Calculated properties

monoclinic Cu₂Te in No. 12, point defect V_Cu× (9-fold site), calculated in a cell of 24 atoms
functional: r2SCAN+D3(BJ)+SOC
DOS within ~0.4 eV of EF: 0.236 states/eV per atom

Y2IrSi2 in P4/mbm, (100) surface, 6.4 Å film
functional: PBEsol
work function Φ: 3.47 eV

trigonal MgYAu₂Zn₂ in No. 164, (11-20)-oriented surface, t_film = 6.7 Å
functional: r2SCAN
surface energy: 1.25 J/m2

trigonal BaZnOS in No. 156, point defect Cl_O, sublattice concentration 1/9
functional: HSE06
remark: doubtful: it includes the strain energy of another functional's geometry
energy of substitution: 2.98 eV

tetragonal SrMn₂C₂ in No. 139
functional: optB88-vdW
DOS within ~0.2 eV of EF: 0.653 states/eV per atom
electron spin polarization in an energy window around EF: -37.51 %
max. atomic spin moment ms: 1.634 Bohr magnetons

monoclinic CuAu₂Te₄ in No. 12
functional: GAM
DOS within ~0.4 eV of EF: 0.510 states/eV per atom

cubic Na₂PdH₆ in No. 225
functional: PBEsol
elastic constant C44: 17.03 GPa
νH: 0.225
longitudinal wave velocity of the polycrystalline aggregate: 4.024 km/s
polycrystalline transverse sound velocity: 2.398 km/s
ΘD (elastic): 360.3 K

post-perovskite CaSnO₃, (110)-oriented surface, t_film = 9.0 Å
functional: r2SCAN+D3(BJ)-ATM
ionisation energy: 5.93 eV
experiment: CaSnO3 (Pnma): ionisation energy 8.207 eV (film, 17 nm, in situ UPS)

trigonal Sr₂CN₂F₂ in No. 164, (11-20)-oriented surface, t_film = 4.0 Å
functional: LDA
electron affinity χ: 1.78 eV

cubic In₂Si₂O₇ in No. 227, point defect Bi_In, sublattice concentration 1/8
functional: BEEF-vdW
remark: doubtful: it includes the strain energy of another functional's geometry
energy of substitution: 1.51 eV

rhombohedral Co₂Al₃ in No. 166, (10-11)-oriented surface, t_film = 9.4 Å
functional: r2SCAN
total magnetic moment per atom: 0.48 Bohr magnetons per atom

ZrPtSi in P63mc, (10-10) surface, 3.6 Å film
functional: HSE06
work function Φ: 4.67 eV

LaPd2Rh2Hg in Imm2
functional: r2SCAN
formation energy: -0.46 eV/atom

tetragonal Pd₂₀AgAu₃ in No. 139
functional: PBEsol
DOS within ~0.4 eV of EF: 1.449 states/eV per atom
highest zone-center phonon frequency of the computed cell: 227.6 cm-1
mixing enthalpy with respect to P4/mmm Pd₅Au and P4/mmm Pd₅Ag: -2.715 meV/atom

triclinic Mg₃ZrTa₂Zn₃Sn₃ in No. 2
functional: PBEsol
formation energy: -0.04 eV/atom

MgPd2Ga in P63/mmc, neutral Mg vacancy, 32-atom cell
functional: r2SCAN
average displacement of first-nearest-neighbor atoms away from the defect site: -0.011 angstrom
maximum atomic displacement in the host lattice: 0.051 angstrom

tetragonal Zn₂PBr in No. 122, point defect V_Br×, pure-element reservoirs, 32-atom supercell
functional: HSE06
remark: doubtful: it includes the strain energy of another functional's geometry
formation enthalpy: 3.74 eV

Ca4N2ClI in R-3m
functional: LDA
electron effective mass: 0.62 m0

orthorhombic Cu₂HgSiS₄ in No. 31, point defect Mn_Si, sublattice concentration 1/4
functional: r2SCAN+rVV10
energy of substitution: 0.41 eV

tetragonal NiSiP₂ in No. 115, point defect V_Si×, pure-element reservoirs, 32-atom supercell
functional: r2SCAN+rVV10
formation enthalpy: 3.07 eV

orthorhombic Sc₃AlO₆ in No. 36, point defect Cl_O (site 2 of 4), sublattice concentration 1/24
functional: SOGGA11
cell spin magnetic moment: 1 Bohr magnetons
max. atomic spin moment ms: 0.155 Bohr magnetons

Mg4MnPd5 in P4/mmm, (110) surface, 4.3 Å film
functional: HSE06
remark: not the ground state
work function Φ: 3.92 eV

MgY₂S₃, (100) film, approximately 8 Å thick, {110} in cubic notation, with scandium replacing the outermost yttrium
functional: PBEsol
work function Φ: 3.17 eV

triclinic InSe₃ in No. 1, sheet, 2-layer stack
functional: r2SCAN+D3(BJ)
remark: doubtful
electron affinity χ: 4.09 eV